According to GGA-PBE, NdNi2Ga [Pnma] has an a of 7.324 Å, a unit-cell edge length b of 6.509 Å and a c-axis lattice parameter of 5.733 Å.

At the GGA-PBE level, ordered Ta1.5Nb1.5Si2 [Amm2, no. 38] (-1.6% biaxial strain in the (001) plane) shows an a of 3.464 Å, a unit-cell edge length b of 9.377 Å, a c-axis lattice parameter of 9.632 Å, a ρ_calc of 9.913 g cm⁻³, a mean NN distance of 2.533 Å and a minimum first-shell coordination distance d_min of Ta of 2.567 Å.

According to GGA-PBE, BaBPF10 [P-62m, no. 189] (+1.5% biaxial strain in the (0001) plane) has an a of 10.76 Å, a c-axis lattice parameter of 6.122 Å, a ρ_calc of 2.994 g cm⁻³, a mean NN distance of 1.635 Å, a minimum first-shell coordination distance d_min of Ba of 2.686 Å and a maximum distance from Ba to its first-shell neighbors of 3.048 Å. In experiments on unstrained BaBPF10 (P-62m), a = 10.225, c = 6.154 Å (single crystal, 200 K, single-crystal X-ray diffraction).

At the GGA-PBE level, ordered BaZr0.5Ti0.5O3 [P4/mmm, no. 123] (at 5 GPa) shows an a of 4.111 Å, a c-axis lattice parameter of 8.153 Å, a ρ_calc of 6.144 g cm⁻³, a mean NN distance of 2.179 Å, a minimum first-shell coordination distance d_min of Zr of 2.055 Å and a maximum distance from Zr to its first-shell neighbors of 2.131 Å.

At the GGA-PBE level, KMo2AgC2 [P-6m2] (+1.5% uniaxial strain along [0001]) shows an a of 3.148 Å, a c-axis lattice parameter of 11.12 Å, a ρ_calc of 6.313 g cm⁻³, a mean NN distance of 2.331 Å, a minimum first-shell coordination distance d_min of K of 2.928 Å and a maximum distance from K to its first-shell neighbors of 3.148 Å.

According to PBE+D3(BJ), Hf2ZrS6 [R-3, no. 148] (+1.5% biaxial strain in the (0001) plane) has an a of 6.346 Å, a c-axis lattice parameter of 17.12 Å, a ρ_calc of 5.343 g cm⁻³, a mean NN distance of 2.549 Å, a minimum first-shell coordination distance d_min of Hf of 2.547 Å and a maximum distance from Hf to its first-shell neighbors of 2.547 Å.

According to GGA-PBEsol, pyrite-type HInO2 has an a of 5.321 Å, a ρ_calc of 6.518 g cm⁻³ and a mean NN distance of 1.457 Å. In the lab, it shows a = 5.315 Å (powder, X-ray diffraction). In the lab, HInO2 (Pmn21) shows a density of 6.25 g/cm³ (X-ray density).

According to r²SCAN, orthorhombic CrVO4 [Cmcm] (remark: not the ground state) has an a of 5.560 Å, a unit-cell edge length b of 8.245 Å, a c-axis lattice parameter of 6.038 Å, a ρ_calc of 4.006 g cm⁻³ and a mean NN distance of 1.754 Å. Experimentally, CrVO4 (Cmcm) has a = 5.589, b = 8.252, c = 5.993 Å (on the paper's own axes).

At the GGA-PBE level, WMoO6 [Amm2] (at 6 GPa) shows an a of 7.399 Å, a unit-cell edge length b of 5.463 Å, a c-axis lattice parameter of 5.487 Å, a ρ_calc of 5.627 g cm⁻³ and a mean NN distance of 1.796 Å.

At the r2SCAN+rVV10 level, AlB2N3 [C2/m, no. 12] shows an a of 13.72 Å, a unit-cell edge length b of 2.661 Å, a c-axis lattice parameter of 8.120 Å, a ρ_calc of 2.439 g cm⁻³, a mean NN distance of 1.487 Å and a conventional unit-cell parameter β of 123.6 degrees.

According to PBE+U, RbHgCrF6 [Imma, no. 74] has an a of 7.597 Å, a unit-cell edge length b of 7.603 Å and a c-axis lattice parameter of 10.56 Å.

At the r²SCAN level, HfTi4N5 [I4/m] (+1% uniaxial strain along [001]) shows an a of 6.794 Å, a c-axis lattice parameter of 4.358 Å, a ρ_calc of 7.263 g cm⁻³, a mean NN distance of 2.108 Å, a minimum first-shell coordination distance d_min of Ti of 2.094 Å and a maximum distance from Ti to its first-shell neighbors of 2.179 Å.

According to GGA-PBEsol, Ga2AlP3 [P3m1] (+1% uniaxial strain along [0001]) has an a of 3.845 Å, a c-axis lattice parameter of 9.530 Å, a ρ_calc of 3.529 g cm⁻³, a mean NN distance of 2.361 Å, a minimum first-shell coordination distance d_min of Al of 2.363 Å and a maximum distance from Al to its first-shell neighbors of 2.380 Å.

According to GGA-PBE, ordered Ga0.4Al0.6P0.6As0.4 [Cm, no. 8] has an a of 13.12 Å, a unit-cell edge length b of 3.960 Å, a c-axis lattice parameter of 9.697 Å, a ρ_calc of 3.509 g cm⁻³, a mean NN distance of 2.406 Å and a conventional unit-cell parameter β of 119.6 degrees.

According to r²SCAN, Pt6GeSi2 [P-6, no. 174] has an a of 6.535 Å, a c-axis lattice parameter of 3.617 Å, a ρ_calc of 16.13 g cm⁻³, a mean NN distance of 2.457 Å, a minimum first-shell coordination distance d_min of Si of 2.414 Å and a maximum distance from Si to its first-shell neighbors of 2.647 Å.

At the GGA-PBEsol level, LaAg2 [Imma] shows an a of 4.792 Å, a unit-cell edge length b of 7.163 Å, a c-axis lattice parameter of 8.131 Å, a ρ_calc of 8.439 g cm⁻³, a mean NN distance of 2.912 Å and a minimum first-shell coordination distance d_min of La of 3.211 Å.

At the r²SCAN level, SiGe2N4 [P21/m, no. 11] (+1% biaxial strain in the (001) plane) shows an a of 7.956 Å, a unit-cell edge length b of 3.050 Å, a c-axis lattice parameter of 7.877 Å, a ρ_calc of 4.603 g cm⁻³, a mean NN distance of 1.780 Å and a minimum first-shell coordination distance d_min of N of 1.726 Å.

According to GGA-PBE, SmCo2ZnGa [P4/nmm, no. 129] has an a of 4.066 Å and a c-axis lattice parameter of 9.996 Å.

At the GGA-PBEsol level, Sn7Si3 [Imm2] shows an a of 3.811 Å, a unit-cell edge length b of 5.689 Å, a c-axis lattice parameter of 22.09 Å, a ρ_calc of 6.348 g cm⁻³, a mean NN distance of 2.757 Å and a minimum first-shell coordination distance d_min of Sn of 2.718 Å.

According to GGA-PBEsol, BiRuTi2O6 [R3, no. 146] (at 5 GPa) has an a of 5.422 Å, a c-axis lattice parameter of 12.98 Å, a ρ_calc of 7.567 g cm⁻³, a mean NN distance of 2.001 Å and an average nearest-neighbor distance at the 6-coordinate Ti site of 2.003 Å.

At the r²SCAN level, Sc2InAlO6 [R3] (at 6 GPa) shows an a of 5.195 Å, a c-axis lattice parameter of 13.81 Å, a ρ_calc of 5.056 g cm⁻³, a mean NN distance of 1.959 Å, a minimum first-shell coordination distance d_min of O of 1.888 Å and a maximum distance from O to its first-shell neighbors of 2.258 Å.

At the GGA-PBEsol level, InGaSb2 [P3m1] (-2% biaxial strain in the (0001) plane) shows an a of 4.365 Å, a c-axis lattice parameter of 7.427 Å, a ρ_calc of 5.800 g cm⁻³, a mean NN distance of 2.678 Å, a minimum first-shell coordination distance d_min of In of 2.750 Å and a maximum distance from In to its first-shell neighbors of 2.814 Å.

At the rev-vdW-DF2 level, 1T-NiTe2 [P-3m1] shows an a of 3.864 Å, a c-axis lattice parameter of 5.244 Å, a ρ_calc of 7.686 g cm⁻³ and a mean NN distance of 2.592 Å. Measurements on NiTe2 (P-3m1) find a = 3.86, c = 5.29 Å (CdI2 type (C6)) and a density of 7.72 g/cm³ (melonite).

At the GGA-PBEsol level, GeSiCSn [R3m] shows an a of 3.725 Å, a c-axis lattice parameter of 18.36 Å, a ρ_calc of 5.226 g cm⁻³, a mean NN distance of 2.094 Å, a minimum first-shell coordination distance d_min of Si of 1.889 Å and a maximum distance from Si to its first-shell neighbors of 1.889 Å.

According to GGA-PBEsol, BaReO3 [P63mc, no. 186] (-1% biaxial strain in the (0001) plane) has an a of 5.684 Å, a c-axis lattice parameter of 5.362 Å, a ρ_calc of 8.226 g cm⁻³, a mean NN distance of 2.158 Å, a minimum first-shell coordination distance d_min of Re of 2.008 Å and a maximum distance from Re to its first-shell neighbors of 2.027 Å.

According to GGA-PBEsol, AlInO3 [R3c, no. 161] (+0.8% biaxial strain in the (0001) plane) has an a of 5.192 Å, a c-axis lattice parameter of 13.26 Å, a ρ_calc of 6.110 g cm⁻³, a mean NN distance of 1.944 Å, a minimum first-shell coordination distance d_min of In of 2.114 Å and a maximum distance from In to its first-shell neighbors of 2.292 Å.

According to r²SCAN, Ti2Mo2CN [I-4m2, no. 119] (at 3 GPa) has an a of 4.230 Å, a c-axis lattice parameter of 8.370 Å, a ρ_calc of 6.956 g cm⁻³, a mean NN distance of 2.018 Å, a minimum first-shell coordination distance d_min of Ti of 2.042 Å and a maximum distance from Ti to its first-shell neighbors of 2.115 Å.

At the LDA level, ordered Zr0.5Ti0.5Si0.5Ge0.5 [Pm, no. 6] (at 9 GPa) shows an a of 5.068 Å, a unit-cell edge length b of 3.645 Å, a c-axis lattice parameter of 6.616 Å, a ρ_calc of 6.518 g cm⁻³, a mean NN distance of 2.507 Å and a minimum first-shell coordination distance d_min of Si of 2.422 Å.

According to GGA-PBE, KGdIr2Se6 [P4/mmm] (+2.4% biaxial strain in the (001) plane) has an a of 4.939 Å, a c-axis lattice parameter of 10.07 Å, a ρ_calc of 7.131 g cm⁻³, a mean NN distance of 2.670 Å, a minimum first-shell coordination distance d_min of Se of 2.354 Å and a maximum distance from Se to its first-shell neighbors of 3.493 Å.

At the GGA-PBE level, MgSeO4 [Cmcm] (+3% biaxial strain in the (001) plane) shows an a of 5.665 Å, a unit-cell edge length b of 8.592 Å, a c-axis lattice parameter of 6.552 Å, a ρ_calc of 3.484 g cm⁻³, a mean NN distance of 1.738 Å and a minimum first-shell coordination distance d_min of Mg of 2.063 Å.

According to GGA-PBE, ordered In0.5GaAl0.5O3 [R3, no. 146] (+1% biaxial strain in the (0001) plane) has an a of 5.195 Å, a c-axis lattice parameter of 13.56 Å, a ρ_calc of 5.932 g cm⁻³, a mean NN distance of 1.964 Å, a minimum first-shell coordination distance d_min of O of 1.923 Å and a maximum distance from O to its first-shell neighbors of 2.301 Å.

According to GGA-PBE, HfNbO4 [P-4m2, no. 115] (at 6 GPa) has an a of 3.552 Å, a c-axis lattice parameter of 5.062 Å, a ρ_calc of 8.722 g cm⁻³, a mean NN distance of 2.051 Å, a minimum first-shell coordination distance d_min of Hf of 2.060 Å and a maximum distance from Hf to its first-shell neighbors of 2.060 Å.